How well do first-principles methods describe C7N2S2F5 (C2/c)?

Volume. Calculations give 13.27 Å³/atom with r2SCAN+D4 and 12.93 Å³/atom with r2SCAN+rVV10. Experiment gives 13.47 Å³/atom (90 K, diffraction) and 13.67 Å³/atom (180 K, diffraction).